Calculated properties

* half-Heusler MnPtSn: PBEsol total magnetic moment per atom 1.2 Bohr magnetons per atom [experiment: saturation moment per atom 1.17 μB (C1b)]
* tetragonal UPt2In (I4/mmm, no. 139), +3% (001) biaxial strain, out-of-plane dimension fixed: PBEsol+SOC total magnetic moment per atom 0.0 Bohr magnetons per atom
* RuIrCo (P3m1), at 12 GPa: PBEsol total magnetic moment per atom 0.4 Bohr magnetons per atom
* tetragonal SmMnGe (P4/nmm, no. 129): PBEsol total magnetic moment per atom 2.7 Bohr magnetons per atom
* rhombohedral Ba2CoB2O6 (R-3m, no. 166), (0001)-plane biaxial strain: +2.4%: mBEEF total magnetic moment per atom 0.3 Bohr magnetons per atom
* tetragonal MnPtPd2 (P4/mmm, no. 123): PBEsol+SOC total magnetic moment per atom 1.0 Bohr magnetons per atom
* tetragonal Mg7NiO8 (P4/mmm, no. 123): r2SCAN total magnetic moment per atom 0.1 Bohr magnetons per atom
* wolframite nickel tungstate, collinear uudd ordering: HLE16 total magnetic moment per atom 0.0 Bohr magnetons per atom
* monoclinic MnOsSi2 (P2_1, no. 4): r2SCAN total magnetic moment per atom 0.6 Bohr magnetons per atom
* μ-Nb6Fe7 (R-3m): r2SCAN total magnetic moment per atom 1.1 Bohr magnetons per atom
* tetragonal TiCr2Ag9 (P4/mmm, no. 123): r2SCAN total magnetic moment per atom 0.9 Bohr magnetons per atom
* tetragonal CsFe2Sb2 (I4/mmm, no. 139): r2SCAN+SOC total magnetic moment per atom 0.9 Bohr magnetons per atom
* Cr2Se2ClI (Pmm2), +3% biaxial strain in the (001) plane: r2SCAN+SOC total magnetic moment per atom 1.0 Bohr magnetons per atom
* orthorhombic FeCoPtNi (Pmmm, no. 47), (001)-plane biaxial strain: +1%: PBEsol total magnetic moment per atom 1.4 Bohr magnetons per atom [experiment: unstrained Fe0.25Co0.25Ni0.25Pt0.25 (alloy, Fm-3m): saturation moment per atom 1.456 μB (50 K, isothermal magnetization curve)]
* orthorhombic BaMn2NP (Cmcm, no. 63): vdW-DF-cx (remark: not the ground state) total magnetic moment per atom 0.5 Bohr magnetons per atom
* rhombohedral CdCo3O4 (R-3m, no. 166): HSE06 total magnetic moment per atom 0.0 Bohr magnetons per atom